Formula & Space group & System & experiment & Method & Remark & Result \\
\hline
triclinic LiTaO$_3$ & P-1 & - & LiTaO3 (R3c): band gap = 4.71 eV (UV absorption edge) & HSE06 & - & calculated band gap 5.91 eV \\
monoclinic Al$_4$N$_2$PSb & Pm & +1.5% uniaxial strain along [001] & - & HSE12 & - & density of states within about 0.2 eV of the Fermi level 0.093 states/eV per atom \\
Ba2SrO3 & Immm & - & - & r²SCAN & - & longest distance from Ba to its first shell of neighbours 2.826 Å \\
cubic ordered PtAl$_{0.25}$Ga$_{0.75}$ & Im-3m & - & - & vdW-DF3-opt2 & - & formation energy -0.56 eV/atom \\
BaNi2Ge2O7 & I4/mmm & - & - & r2SCAN+rVV10 & not the ground state & net magnetic moment 0.33 μB/atom \\
pyrite-type SiN$_2$ & - & - & - & HSE12s & - & calculated smallest direct gap 7.597 eV \\
Cu2GaBTeSe3 & P1 & - & - & PET-MAD-S 1.6 (machine-learned potential) & - & transverse speed of sound in a polycrystal 2.444 km/s; elastic Debye temperature 296.1 K \\
cubic MnRu$_2$Bi & Fm-3m & on the lattice of MnRu2Sb & - & r²SCAN & - & mean distance to the nearest neighbour 2.687 Å; mean distance from the Bi site to its 8 nearest neighbours 2.687 Å \\
Cs4Au2PBi & Amm2 & - & - & r²SCAN & without LO-TO splitting & highest zone-center phonon frequency 301 cm-1 \\
MnP-type NiSi & - & +1% biaxial strain in the (100) plane & - & r²SCAN & - & energy relative to the unstrained cell 2.324 meV/atom; mean in-plane stress, positive in tension 2.899 GPa \\
rhombohedral Na$_2$LaTlI$_6$ & R3 & at 1 GPa & - & r²SCAN & - & calculated smallest direct gap 3.144 eV \\
orthorhombic Rb$_2$TlPO$_4$ & Imm2 & on the lattice of K2TlPO4 & - & PBEsol & - & calculated band gap 3.76 eV \\
tetragonal Ti$_3$In & P4/mmm & - & - & PBEsol+SOC & - & density of states within about 0.2 eV of the Fermi level 1.584 states/eV per atom; mean Fermi velocity 2.102 10⁵ m/s \\
triclinic CaHfSe$_3$ & P-1 & - & - & PET-MAD-S 1.6 (machine-learned potential) & - & formation energy -1.70 eV/atom \\
cubic Ba$_3$PtN & Pm-3m & - & - & r²SCAN & - & volume 31.0 Å³/atom \\
In3Al3N2As4 & P3m1 & - & - & r²SCAN & - & lowest optical phonon at the zone centre (negative if imaginary) 32.72 cm⁻¹ \\